Simulation summary

We ran PET-MAD-S 1.6+D3(BJ) (machine-learned potential) on orthorhombic ordered Ta0.5Nb0.5Sb (space group Imm2) (remark: without LO-TO splitting) and found that its top zone-centre optical mode is 245 1/cm.
We ran DFT (PBE) on tetragonal ordered Sn0.5Ge0.5O2 (space group I-4m2) (remark: without LO-TO splitting) and found that its top zone-centre optical mode is 753 1/cm.
We ran PET-OMat-S (machine-learned potential) on hexagonal WP (space group P-6m2) (remark: without LO-TO splitting) and found that its top zone-centre optical mode is 390 1/cm.
We ran PET-OMat-S (machine-learned potential) on TiAl (space group P-6m2) (+2% biaxial strain in the (0001) plane) (remark: without LO-TO splitting) and found that its top zone-centre optical mode is 339 1/cm.
When monoclinic ordered Mg0.25Hg0.75Se (space group Pm) is calculated with MACE-MPA-0 (machine-learned potential) (remark: without LO-TO splitting), the top zone-centre optical mode is 246 1/cm.
When Ti3InN4 (space group Pm-3m) is calculated with DFT-LDA (remark: without LO-TO splitting), the top zone-centre optical mode is 646 1/cm.
We ran r2SCAN meta-GGA on a free-standing 2D crystal of WNbTe4 (biaxial in-plane strain ε = +1%) (remark: without LO-TO splitting) and found that its top zone-centre optical mode is 257 1/cm.
When orthorhombic VTiGe2 (space group Pmm2) is calculated with SevenNet-0 (machine-learned potential) (remark: doubtful: it relaxed to a cell whose proportions differ from the given one's by over 8%; without LO-TO splitting), the top zone-centre optical mode is 285 1/cm.
When trigonal ordered InSe0.5S0.5 (space group P3m1) (under an applied pressure of 6 GPa) is calculated with PET-OMAD-S+D3(BJ) (machine-learned potential) (remark: without LO-TO splitting), the top zone-centre optical mode is 321 1/cm.
We ran SevenNet-0 (machine-learned potential) on tetragonal HfAl2BaO6 (space group I-42m) (remark: without LO-TO splitting) and found that its top zone-centre optical mode is 687 1/cm.
When orthorhombic VTaS5 (space group Cmmm) is calculated with PET-MAD-S 1.6 (machine-learned potential) (remark: without LO-TO splitting), the top zone-centre optical mode is 545 1/cm.
We ran DFT (PBE) on tetragonal MgPbS2 (space group I4/mcm) (remark: without LO-TO splitting) and found that its top zone-centre optical mode is 340 1/cm.
We ran GFN1-xTB (tight binding) on trigonal CuAgCl2 (space group P3m1) (under biaxial strain of +1.2% in the (0001) plane) (remark: without LO-TO splitting) and found that its top zone-centre optical mode is 257 1/cm.
We ran DFT (PBE) on orthorhombic ordered Zr0.5Ti0.5O2 (space group Cmmm) (under biaxial strain of -1.6% in the (100) plane) (remark: without LO-TO splitting) and found that its top zone-centre optical mode is 791 1/cm. In experiments on unstrained Zr0.5Ti0.5O2 (alloy, Pbcn), the highest zone-centre phonon is 799 cm⁻¹ (Raman spectroscopy).
We ran PET-OMAD-S (machine-learned potential) on monoclinic PbGe9 (space group Cm) (remark: without LO-TO splitting) and found that its top zone-centre optical mode is 272 1/cm.
When orthorhombic VWO4 (space group Cmmm) is calculated with PET-OMat-S (machine-learned potential) (remark: doubtful: it relaxed to a cell whose proportions differ from the given one's by over 8%; without LO-TO splitting), the top zone-centre optical mode is 821 1/cm.